CdB2PbO6 (R-3) (biaxial ε∥ = -1.2%, (10-10) plane) was studied in DFT-r2SCAN, where its c-axis lattice parameter equals 15.89 Å, its calculated density equals 6.510 g/cm3, its mean nearest-neighbour (NN) spacing equals 1.543 Å, its minimum first-shell distance around B equals 1.374 Å, its longest B–X distance (X = first-shell neighbor) equals 1.376 Å and its lattice strain perpendicular to the (10-10) planes equals 1.065 %. Within DFT-r2SCAN, CaZn2GaAl (F222) is found to have a c-axis lattice parameter of 11.29 Å, a calculated density of 4.733 g/cm3, a mean nearest-neighbour (NN) spacing of 2.642 Å and an avg. distance from Ca to its 16 NNs of 3.308 Å. Within r2SCAN+rVV10, GeSn2S2Se4 (P3m1) (remark: doubtful: two programs disagree under rVV10) is found to have a c-axis lattice parameter of 18.36 Å. Within DFT-r2SCAN, tetragonal KN3 (I4/mcm) (-1% uniaxial strain along [100]) is found to have a c-axis lattice parameter of 7.035 Å, a calculated density of 2.072 g/cm3, a mean nearest-neighbour (NN) spacing of 1.615 Å, a minimum first-shell distance around N of 1.176 Å, a longest N–X distance (X = first-shell neighbor) of 1.176 Å and an average transverse strain of 0.295 %. Experiment gives unstrained KN3 (I4/mcm) a density of 2.038 g/cm³. Experiment gives unstrained KN3 (tetragonal, I4/mcm) a = 6.119, c = 7.102 Å (single crystal, X-ray diffraction). Within DFT-HSE06, Sc2SbAsO6 (R3m) (-0.8% biaxial strain in the (10-10) plane) is found to have a c-axis lattice parameter of 15.05 Å, a calculated density of 4.362 g/cm3, a mean nearest-neighbour (NN) spacing of 1.922 Å, a minimum first-shell distance around Sb of 1.987 Å, a longest Sb–X distance (X = first-shell neighbor) of 1.987 Å and a lattice strain perpendicular to the (10-10) planes of 0.655 %. Within DFT-r2SCAN, rhombohedral BaTiO3 (-1.6% axial strain in the [1-100] direction) is found to have a c-axis lattice parameter of 6.994 Å, a calculated density of 6.004 g/cm3, a mean nearest-neighbour (NN) spacing of 2.066 Å, a minimum first-shell distance around O of 1.874 Å, a longest O–X distance (X = first-shell neighbor) of 1.945 Å and an average transverse strain of 0.476 %. When unstrained BaTiO3 (R3m) is measured, a = 5.654, c = 6.954 Å (diffraction). When unstrained BaTiO3 (perovskite, P4mm) is measured, the density is 6.02 g/cm³. Within DFT-r2SCAN, NaLiHgF6 (P312) (remark: doubtful: two programs disagree under PBEsol) is found to have a c-axis lattice parameter of 4.817 Å. MnPtF6 (R-3) (+2% axial strain in the [11-20] direction) was studied in DFT-HSE06, where its c-axis lattice parameter equals 13.88 Å, its calculated density equals 5.213 g/cm3, its mean nearest-neighbour (NN) spacing equals 1.955 Å, its minimum first-shell distance around Pt equals 1.934 Å and its longest Pt–X distance (X = first-shell neighbor) equals 1.935 Å. In the lab, unstrained MnPtF6 (LiSbF6 type, R-3) shows a density of 5.64 g/cm³ (powder). In the lab, unstrained MnPtF6 (R-3) shows a = 5.09, c = 14.23 Å. 3R-MoSe2 (R3m) (+1.5% uniaxial strain along [1-100]) was studied in HSE06+D3, where its c-axis lattice parameter equals 19.54 Å, its calculated density equals 6.926 g/cm3, its mean nearest-neighbour (NN) spacing equals 2.506 Å, its minimum first-shell distance around Mo equals 2.505 Å, its longest Mo–X distance (X = first-shell neighbor) equals 2.519 Å and its average transverse strain equals -0.357 %. As measured, unstrained MoSe2 (3R, R3m) has a = 3.292, c = 19.392 Å. As measured, unstrained MoSe2 (hexagonal, P63/mmc) has a density of 6.9 g/cm³ (298 K). Within r2SCAN+rVV10, HfPt4Se9Te (P3m1) (remark: doubtful: two programs disagree under rVV10) is found to have a c-axis lattice parameter of 27.66 Å. Within DFT-r2SCAN, Cs2ZrBr5I (I4mm) (biaxial ε∥ = +1.6%, (100) plane) is found to have a c-axis lattice parameter of 11.33 Å, a calculated density of 4.116 g/cm3, a mean nearest-neighbour (NN) spacing of 2.951 Å, a minimum first-shell distance around I of 2.905 Å, a longest I–X distance (X = first-shell neighbor) of 2.905 Å and a lattice strain perpendicular to the (100) planes of -0.895 %. Within DFT-r2SCAN, KSr2O6I (R-3) (+1.5% biaxial strain in the (11-20) plane) is found to have a c-axis lattice parameter of 14.36 Å. Ca4N2ClI (P-6m2) (-3% axial strain in the [11-20] direction) was studied in DFT-HSE06, where its c-axis lattice parameter equals 13.99 Å, its calculated density equals 3.542 g/cm3, its mean nearest-neighbour (NN) spacing equals 2.599 Å, its minimum first-shell distance around Ca equals 2.425 Å, its longest Ca–X distance (X = first-shell neighbor) equals 2.495 Å and its average transverse strain equals 0.649 %. Within r2SCAN+rVV10, SnO (Pmn2_1) (biaxial ε∥ = +2%, (001) plane) (remark: doubtful) is found to have a c-axis lattice parameter of 3.883 Å. Within DFT-r2SCAN, SbRhF6 (R-3) is found to have a c-axis lattice parameter of 14.69 Å, a calculated density of 4.817 g/cm3 and a mean nearest-neighbour (NN) spacing of 2.013 Å. Rb2Ag2SeTe (P-6m2) (biaxial ε∥ = -3%, (10-10) plane) was studied in DFT-HSE06, where its c-axis lattice parameter equals 9.912 Å, its calculated density equals 5.226 g/cm3, its mean nearest-neighbour (NN) spacing equals 2.988 Å, its minimum first-shell distance around Se equals 2.689 Å, its longest Se–X distance (X = first-shell neighbor) equals 2.744 Å and its lattice strain perpendicular to the (10-10) planes equals 1.812 %. Within r2SCAN+D3(BJ), Ti2Mo2S5Te3 (P3m1) (+0.75% axial strain in the [1-100] direction) (remark: doubtful: two programs disagree under rVV10) is found to have a c-axis lattice parameter of 25.81 Å. Within DFT-r2SCAN, Ba5In (P4/mmm) (biaxial ε∥ = +2.4%, (100) plane) is found to have a c-axis lattice parameter of 18.66 Å, a calculated density of 3.713 g/cm3, a mean nearest-neighbour (NN) spacing of 4.003 Å, a minimum first-shell distance around Ba of 3.690 Å, a longest Ba–X distance (X = first-shell neighbor) of 4.866 Å and a lattice strain perpendicular to the (100) planes of -0.685 %. LiHSe (Amm2) was studied in rev-vdW-DF2 (remark: doubtful), where its c-axis lattice parameter equals 7.249 Å. Within DFT-PBEsol, Ra2LaSbO6 (R-3) (+1.5% uniaxial strain along [11-20]) is found to have a c-axis lattice parameter of 14.95 Å, a calculated density of 8.142 g/cm3, a mean nearest-neighbour (NN) spacing of 2.228 Å, a minimum first-shell distance around Ra of 2.933 Å, a longest Ra–X distance (X = first-shell neighbor) of 3.279 Å and an average transverse strain of -0.467 %. Within DFT-r2SCAN, LiNbO2 (P6_3/mmc) (biaxial ε∥ = -1%, (10-10) plane) is found to have a c-axis lattice parameter of 10.33 Å, a calculated density of 5.843 g/cm3, a mean nearest-neighbour (NN) spacing of 2.096 Å, a minimum first-shell distance around Li of 2.086 Å, a longest Li–X distance (X = first-shell neighbor) of 2.110 Å and a lattice strain perpendicular to the (10-10) planes of 0.376 %. Experiment gives unstrained LiNbO2 (P63/mmc) a = 2.921, c = 10.459 Å (diffraction). Within DFT-r2SCAN, CaCuZn2 (R3m) (remark: doubtful: two programs disagree under PBEsol) is found to have a c-axis lattice parameter of 15.17 Å. Within r2SCAN+D3(BJ), β-InSe (P63/mmc) (-1% uniaxial strain along [11-20]) is found to have a c-axis lattice parameter of 17.00 Å, a calculated density of 5.448 g/cm3, a mean nearest-neighbour (NN) spacing of 2.638 Å, a minimum first-shell distance around Se of 2.638 Å, a longest Se–X distance (X = first-shell neighbor) of 2.643 Å and an average transverse strain of 0.258 %. Measurements on unstrained InSe (P63/mmc) find a = 4, c = 16.62 Å (powder, X-ray diffraction). Measurements on unstrained InSe (hexagonal, P63/mmc) find a density of 5.55 g/cm³. NaAg2ScCl6 (R-3) (-1% axial strain in the [1-100] direction) was studied in DFT-r2SCAN, where its c-axis lattice parameter equals 17.78 Å, its calculated density equals 3.453 g/cm3, its mean nearest-neighbour (NN) spacing equals 2.548 Å, its minimum first-shell distance around Sc equals 2.495 Å, its longest Sc–X distance (X = first-shell neighbor) equals 2.498 Å and its average transverse strain equals 0.343 %.